Computed values

HSE run on X2-Y2SiO5 (space group C2/c) finished: mean atomic volume = 13 Å3/atom [measured: volume 13.32 Å³/atom (diffraction)]